Hf4In2N3 (0001) (space group R-3m, no. 166); PET-MAD (on structures that it relaxed, not DFT); MLIP activation barrier Ea for H2 dissociation from the gas phase at MLIP-optimized geometries: 0.91 eV
ZnCl2 (zinc chloride) (space group R-3m, no. 166); rev-vdW-DF2; mass density: 3.54 g/cc; E_compound − E_competing phases: 33 meV atom⁻¹ [experimental value: ZnCl2 (tetragonal): density 2.907 g/cm³]
Ru2WZrP2 (1 0 1) (space group P21/m, no. 11); learned potential, on a structure that it relaxed and DFT didn't; ΔE_N* (MLFF energy and relaxation, not DFT-relaxed): -0.46 eV
arsenic-doped silicon (4×10¹⁴ cm⁻³) at a strain of +0.45%; VASP (r2SCAN) (remark: the next with an even envelope); energy gap to the next level: 4.67 meV
NiAs-type PbPt; DFT (r2SCAN); enthalpy of formation: -0.31 eV/atom [experimental value: formation enthalpy -0.36 eV per atom (give or take 0.034, by direct synthesis calorimetry)]
SnGeS2 (space group P21/m, no. 11); hybrid DFT (HSE06); computed electronic band gap: 1.09 eV
WKRbO4 (space group C2/m, no. 12); DFT (r2SCAN); magnetization M: 0.00 μ_B/atom
BN: monolayer hexagonal BN with 2 B removed, structure 0c0a55; DFT (r2SCAN); E − E_initial: -1.94 eV
MgY2Se4 (space group Fd-3m, no. 227); r2SCAN+rVV10; magnetization M: 0.00 μ_B/atom
Al-on-Al(100) growth (strain −2%, substrate temperature 290 K, deposition rate 3 ML/s); VASP (PBE); downward interlayer diffusion barrier: 0.279 eV; decimal logarithm of the island density per square centimetre: 12.85; uncovered seed fraction at 1 ML: 3.04 %; fraction of atoms incorporated into the seed layer by exchange: 0.0 %
AuPtZr (space group I4mm, no. 107); DFT (r2SCAN); enthalpy of formation: -0.96 eV/atom
RhBe (space group Pm-3m); DFT (PBE); computed electronic band gap: 0.00 eV
SiO2: α-quartz with 1 B added, and 1 O and 1 Si removed, in charge state −1, structure 33d2df; DFT (r2SCAN); E − E_initial: -0.91 eV
sodium-doped SnO with a dopant concentration of 10^19.8 cm⁻³, grown at 400 °C with anion share 1 and a hydrogen partial pressure of 10^−3 bar; VASP (PBEsol with hybrid band edges) (remark: hydrogen from H2 or its compound with the anion, whichever gives it the lower chemical potential; in holes, at the solubility limit); base-10 logarithm of the doping limit per cm³: 18.15
RhMg2Nd (space group Cmcm, no. 63); DFT (r2SCAN) (remark: 4f moments left out); magnetization M: 0.00 μ_B/atom
RbGeI3 (rubidium germanium iodide) (space group Pna21, no. 33); hybrid DFT (HSE06); computed electronic band gap: 1.96 eV